Simulation summary

Ac2AgCd (#225) was studied in r2SCAN, where its E_form equals -0.30 eV per atom.

Within r2SCAN, NaFe(CN)3 (#161) (no spin) is found to have a ρ_calc of 2.40 g/cm³ and a crystal binding energy relative to isolated atoms of 5.43 eV per atom. Experimentally, NaFe(CN)3 (phase not stated) has a density of 2.22 g/cm³ (theoretical (crystallographic) density).

NaInTe2 (#140) was studied in HSE06, where its total magnetic moment per atom equals 0.00 μB/atom.

LaCdAsO (P4/nmm) was studied in r2SCAN+rVV10, where its E_form equals -2.04 eV per atom.

Within r2SCAN+U, LiMn2F7 (#15) is found to have a cell volume per atom of 11.3 Å^3/atom.

Mn5Ni6Cu4Sb5 (#82) was studied in r2SCAN, where its maximum magnetic moment on an individual atom equals 3.91 μB, its saturation magnetic polarisation Js equals 0.88 T, its magnitude of the spin polarization at the Fermi level equals 2 % and its energy of the lowest non-ferromagnetic order relative to the ferromagnetic state equals 36 meV per magnetic atom.

Er3Ni2Al2Si2 (#38) (wavelength: 633, thickness: 10) was studied in PBEsol, from the optical spectrum, where its Drude plasma energy ħω_p equals 2.96 eV.

CsSmZnTe3 (Cmcm) was studied in the Hubbard-I limit (on PBEsol, with multiplets scaled to measurement), where its f-ion valence in the Hubbard-I approximation equals 3 and its energy to transfer an electron from the valence band to the f shell (Hubbard-I) equals 1.4 eV.

CuCd2ScTe4 (#160) was studied in HSE06, where its computed bandgap equals 0.97 eV.

KNa2BiF6 (#31) was studied in r2SCAN+rVV10, where its E_form equals -2.86 eV per atom.

tavorite-type ferric hydroxysulfate was studied in r2SCAN+rVV10, where its cell volume per atom equals 10.7 Å^3/atom.

Within PBE, La4N2Se3 (#15) is found to have a cell volume per atom of 25.7 Å^3/atom.